Computed values

TASK predicts that magnesium cadmium zinc selenide (MgCd4ZnSe6) (P3m1) has a hole mass (harmonic mean over directions) of 0.457 m_e. SOGGA predicts that ZnBeAsH (P3m1) has a volume of 11.8 Å³ per atom. r2SCAN meta-GGA predicts that indium bismuth tantalum oxide (InBi3Ta4O16) (P1) has a density of 9.056 g/cm³, a mean distance to the nearest neighbour of 1.991 Å, a lattice constant a of 5.473 Å, a lattice constant b of 7.650 Å, a lattice constant c of 7.704 Å and a mean distance from Bi to its 7 nearest neighbours of 2.449 Å. rVV10 gives Sr3Bi2O4Te2 (R-3m) a bulk modulus of 50 GPa. DFT (PBEsol) predicts that Na3H2F (P-3m1) has an electron effective mass of 0.51 electron masses. SG4 predicts that lanthanum rhodium hydride (LaRhH6) (R-3m) has an electron effective mass of 0.50 electron masses. DFT (PBEsol) predicts that the Ni-Cu-Al compound NiCuAl2 (Cm) has a lowest optical phonon at the zone centre (negative if imaginary) of 129.9 cm⁻¹, an electron-phonon coupling constant λ of 0.227 and an electrons' mean free path at 300 K of 18.99 nm. DFT (PBEsol) gives BaEu4Ca (P4/mmm) a lowest optical phonon at the zone centre (negative if imaginary) of 29.91 cm⁻¹. SCAN predicts that ordered Mg0.25Cd0.75Te (P3m1) (constrained to the MgZn3Te4 lattice) has a calculated smallest direct gap of 1.726 eV. HSE06 hybrid DFT gives Al4InNPAs3 (Cm) an electron effective mass of 0.17 electron masses. SevenNet-l3i5 (machine-learned potential) predicts that strontium magnesium oxide (SrMgO2) (P4/nmm) has a formation energy of -2.61 eV per atom. DFT (PBEsol) gives the Ta-Nb-Ag-In compound TaNb2Ag6In3 (Cmmm) a density of states within about 0.4 eV of the Fermi level of 0.565 states/eV per atom, a shear modulus (Hill average) of 31.03 GPa, a Young's modulus (Hill average) of 85.60 GPa, a Poisson's ratio (Hill average) of 0.379, a longitudinal speed of sound in a polycrystal of 3.908 km/s and a transverse speed of sound in a polycrystal of 1.723 km/s. HSE06 hybrid DFT predicts that lanthanum yttrium oxide (LaYO3) (C2/m) has a calculated band gap of 5.48 eV. r2SCAN meta-GGA predicts that Y6C3Se2S (C2/m) ((001) plane strained biaxially by +1.5%, remaining dimensions unchanged) has a lowest optical phonon at the zone centre (negative if imaginary) of 113.0 cm⁻¹. vdW-DF-cx predicts that the Sc-Zr-Zn compound ScZrZn2 (Fm-3m) has a volume of 17.9 Å³ per atom. HSE06 hybrid DFT predicts that lanthanum manganese niobium oxide (LaMnNbO6) (P312) (remark: without LO-TO splitting) has a highest zone-center phonon of 755 cm⁻¹. HSEsol predicts that SrRuTeO6 (P312) (-2.4% [0001] uniaxial strain) has a magnetic moment of 0.22 μB per atom. DFT (PBEsol) predicts that Cs3KRb2Au3F3 (Cm) has a shear modulus (Hill average) of 5.14 GPa, a Young's modulus (Hill average) of 13.86 GPa, a Poisson's ratio (Hill average) of 0.347, a longitudinal speed of sound in a polycrystal of 1.975 km/s and a transverse speed of sound in a polycrystal of 0.955 km/s. r²SCAN+D3(BJ) predicts that NiAs-type AuSn (biaxial ε∥ = -1.2%, (0001) plane) has a volume of 22.1 Å³ per atom. In experiments on unstrained AuSn (P63/mmc), the volume is 22.35 Å³/atom (diffraction). r2SCAN meta-GGA predicts that MgCu2GeTe4 (I-42m) (at 4 gigapascals) has a lattice constant a of 6.037 Å, a lattice constant c of 11.67 Å, a density of 5.737 g/cm³, a mean distance to the nearest neighbour of 2.552 Å, a shortest distance from Ge to its first shell of neighbours of 2.586 Å and a longest distance from Ge to its first shell of neighbours of 2.586 Å. PET-OMAD-S (machine-learned potential) gives ordered Hf0.25Zr0.75B (Cm) (remark: without LO-TO splitting) a highest zone-center phonon of 628 cm⁻¹. r2SCAN meta-GGA gives scheelite SrWO4 (I41/a) (-0.8% uniaxial strain along [110]) a lattice constant c of 11.96 Å, a density of 6.351 g/cm³, a mean distance to the nearest neighbour of 1.917 Å, a shortest distance from Sr to its first shell of neighbours of 2.577 Å, a longest distance from Sr to its first shell of neighbours of 2.620 Å and a mean transverse strain of 0.242 %. When unstrained SrWO4 (I41/a) is measured, a = 5.414, c = 11.93 Å (powder, X-ray diffraction). When unstrained SrWO4 (tetragonal, I41/a) is measured, the density is 6.372 g/cm³ (X-ray). r2SCAN meta-GGA gives ZnInNO (Pmc21) a volume of 13.9 Å³ per atom. DD-RSH-CAM predicts that potassium gold fluoride (KAuF4) (I4/mcm) has a calculated smallest direct gap of 9.173 eV.